rhombohedral KNbO3 ((0001) biaxial strain, ε = -1%) was studied in PBE (remark: doubtful), where its electron effective mass equals 0.91 m_0.
double perovskite Sr2ZnWO6 (P21/c) was studied in LDA, where its minimum first-shell distance around O equals 1.915 Å and its maximum first-shell bond length around oxygen equals 2.066 Å.
B2 CoAl (Pm-3m) was studied in PBEsol, where its c44 equals 152.4 GPa, its polycrystalline Poisson's ratio ν (Hill average) equals 0.246, its aggregate compressional wave velocity V_P equals 7.458 km s⁻¹, its speed of sound (shear waves, polycrystal) equals 4.329 km s⁻¹ and its Debye temperature from elastic constants equals 638.5 K. When it is measured, the Debye temperature is 630 K (calorimetric, adiabatic low-temperature calorimetry).
CoNiGeSi (P21) (uniaxial strain ε = +2.4% along [100]) was studied in PBE, where its cell volume per atom equals 12 Å³/atom.
Within B3LYP, cubic CdTe is found to have a calculated energy gap of 1.9 eV. Experiment gives it a band gap of 1.45 eV (bulk).
SiC (P-6m2) (uniaxial strain ε = -1% along [1-100]) was studied in GFN1-xTB (tight binding) (remark: without LO-TO splitting), where its highest Γ-point phonon frequency equals 906 cm^-1. In the lab, unstrained SiC (3-layer polytype, F-43m) shows a highest zone-centre phonon of 795 cm⁻¹ (Raman).
NbWFe2Ga4Ge4 (I-42m) was studied in LDA (remark: not the ground state), where its volumetric mass density equals 8.665 g/cm³, its mean nearest-neighbour distance equals 2.505 Å, its a-axis length equals 5.556 Å, its length of lattice vector c equals 11.89 Å and its average of the 12 shortest interatomic distances from the Nb site equals 2.680 Å.
Within MACE-MPA-0 (machine-learned potential), hcp Sc (P63/mmc) (+0.75% biaxial strain in the (10-10) plane) is found to have a cell volume per atom of 25 Å³/atom. As measured, unstrained Sc (P63/mmc) has a volume of 25.00 Å³/atom (diffraction).
Within LDA, Cd2AuAg (Fm-3m) is found to have a volumetric mass density of 12.58 g/cm³, a mean nearest-neighbour distance of 2.832 Å, an a-axis length of 6.539 Å and an average of the 8 shortest interatomic distances from the Cd site of 2.832 Å. When it is measured, a = 6.646 Å (diffraction).
Sn2GeSi (P-4m2) (-0.5% biaxial strain in the (001) plane) was studied in PBE+D3(BJ), where its lowest Γ-point phonon frequency excluding acoustic modes (imaginary reported as negative) equals 52.43 cm^-1.
monoclinic HfO2 ((100) biaxial strain, ε = +3%) was studied in HSE06@PBE, where its calculated minimum direct band gap equals 5.931 eV. In experiments on unstrained HfO2 (monoclinic, P21/c), the smallest direct gap is 5.61 eV (powder, 300 K, diffuse reflectance).
Ba2TiPbO6 (P4/mmm) was studied in SevenNet-0 (machine-learned potential), where its cell volume per atom equals 15 Å³/atom.
Within PET-OMat-S (machine-learned potential), IrCo2Al (P4/mmm) (remark: without LO-TO splitting) is found to have a highest Γ-point phonon frequency of 314 cm^-1.
Ba3SrHf2O8 (Amm2) was studied in r²SCAN, where its cell volume per atom equals 16 Å³/atom.
Zr3WGe3Si5 (P2) was studied in r²SCAN, where its avg. 1NN shell distance (Zr site) equals 2.934 Å.
Within GFN1-xTB (tight binding), Al5GaP6 (P31m) (+0.8% biaxial strain in the (0001) plane) is found to have a cell volume per atom of 22 Å³/atom.
Within PBE, KSbS2 (R-3m) is found to have a volumetric mass density of 3.509 g/cm³, a mean nearest-neighbour distance of 2.904 Å, an a-axis length of 4.068 Å, a length of lattice vector c of 22.28 Å and an average of the 6 shortest interatomic distances from the Sb site of 2.803 Å. In the lab, KSbS2 (monoclinic, C2/c) shows a density of 3.26 g/cm³ (X-ray density).
Within LDA, ordered Pb2Si0.5Ge2.5 (Imm2) is found to have a DOS near E_F (about ±0.2 eV) of 0.152 states/eV per atom.
AuCu3Sb4 (P2/m) was studied in PET-OMAD-S (machine-learned potential), where its formation energy equals 0.0 eV/atom.
LiSrTiH6 (F-43m) (-2% uniaxial strain along [111]) was studied in PBEsol, where its cell volume per atom equals 12 Å³/atom.
Cs2Ge2Cl3Br3 (Cm) ((001) biaxial strain, ε = -1.2%) was studied in LDA (remark: doubtful: the gap is so narrow that the bands may be crossed or inverted), where its calculated minimum direct band gap equals 0.054 eV.
Ag3CuCl2Br2 (R-3m) (at 2 GPa) was studied in PBE, where its a-axis length equals 3.872 Å, its length of lattice vector c equals 39.02 Å, its volumetric mass density equals 6.074 g/cm³, its mean nearest-neighbour distance equals 2.735 Å, its minimum first-shell distance around Ag equals 2.787 Å and its maximum first-shell bond length around silver equals 2.858 Å.
Within LDA, TiVSi4 (P2/c) is found to have a DOS near E_F (about ±0.4 eV) of 0.374 states/eV per atom.
SnBi4Te7 (P-3m1) ((0001)-plane biaxial strain: +3.6%, cell clamped out of plane) was studied in rev-vdW-DF2 (remark: doubtful: the gap is so narrow that the bands may be inverted), where its electron effective mass equals 0.12 m_0.
HfCoSi2 (Pmmm) was studied in PBEsol, where its volumetric mass density equals 8.939 g/cm³, its mean nearest-neighbour distance equals 2.663 Å, its a-axis length equals 3.741 Å, its b lattice parameter equals 3.791 Å, its length of lattice vector c equals 3.845 Å and its average of the 12 shortest interatomic distances from the Co site equals 2.682 Å.
YScIn2N4 (Cm) ((100) biaxial strain, ε = +2%) was studied in r²SCAN, where its calculated energy gap equals 1.4 eV.
Within PBEsol, In2Ga5As2Sb5 (Cm) ((100) biaxial strain, ε = -1%) is found to have a calculated energy gap of 0.0 eV.
Within PBE, NbWO4 (P21/c) (6 GPa) is found to have an a-axis length of 4.985 Å, a b lattice parameter of 5.031 Å, a length of lattice vector c of 5.023 Å, a volumetric mass density of 8.984 g/cm³, a mean nearest-neighbour distance of 2.024 Å and a minimum first-shell distance around Nb of 2.055 Å.
Within PBEsol, SrCoAsO2 (P4/mmm) is found to have a formation energy of -0.7 eV/atom.
Within SevenNet-0 (machine-learned potential), MnFe2 (P-3m1) ((10-10) biaxial strain, ε = -0.75%) is found to have a strain energy of 0.331 meV per atom and an average in-plane normal stress (+ tensile, − compressive) of -0.603 GPa.
Within PBEsol+SOC, MgZnSSe (Pmm2) (uniaxial strain ε = +2% along [001]) is found to have an electron effective mass of 0.17 m_0.
CuSbCl4 (P2/m) was studied in vdW-DF2 (remark: doubtful), where its hole effective mass (harmonic mean over directions) equals 2.190 m_0.